monoclinic Pd₂Pt₄V (100) surface in C2/m, No. 12, film thickness 8.6 Å by r2SCAN+SOC → work function φ 4.87 eV
trigonal Zn₂CaP₂ (101̄1) surface in P3̄m1, No. 164, film thickness 6.1 Å by DFT-PBEsol → valence band maximum below the vacuum level 4.84 eV; vs expt.: Zn2CaP2 (P-3m1): ionisation energy = 5 eV (powder, photoelectron yield spectroscopy)
tetragonal CuAgCo₂ in I4/mmm, No. 139, neutral V(Ag) defect, relative to the pure elements, supercell of 36 atoms by DFT-PBEsol → E_f 1.04 eV
NiTa2O6 in P42/mnm, V substituting for Ta, 1 in 8 by DFT-HSE06 (remark: doubtful: it includes the strain energy of another functional's geometry) → substitutional energy 2.69 eV
Mg5Se2S2Te in Cm by PET-OMAD-S (machine-learned potential) → vt (polycrystal) 3.270 km/s, Debye temperature derived from elastic moduli 395.9 K
rhombohedral W₂Nb₂O₁₁ in R3̄m, No. 166, nanosheet, 2 layers thick by HSEsol → valence band maximum below the vacuum level 10.11 eV
rhombohedral AlGa₂Pt₄Sr in R3̄m, No. 166, Ca(Sr) defect, 1-in-4 replacement by r2SCAN+SOC (remark: doubtful: it includes the strain energy of another functional's geometry) → substitutional energy 0.04 eV
monoclinic W₂FeLiO₈ in C2/c, No. 15, Ti(Fe) defect, 1-in-4 replacement by DFT-r2SCAN (remark: not the ground state) → total spin moment ms of the cell 14 μ_B, maximum atom-resolved spin moment 3.897 μ_B
tetragonal FeScSi (100) surface in P4/nmm, No. 129, film thickness 11.7 Å by rMS-RPBEl → calculated bandgap energy 0.00 eV
tetragonal Ga₃Co₄Fe in P4/mmm, No. 123, Ni(Fe) defect, 1-in-4 replacement by DFT-PBEsol → substitutional energy 0.40 eV
tetragonal GaAu₅Sr (100) surface in I4̄m2, No. 119, film thickness 7.1 Å by DFT (LDA) (remark: doubtful: it includes the strain energy of another functional's geometry) → E_surf 1.27 J/m²
tetragonal CoCaSi in P4/nmm, No. 129 by DFT (LDA) (remark: doubtful: it includes the strain energy of another functional's geometry) → heat of formation -0.53 eV per atom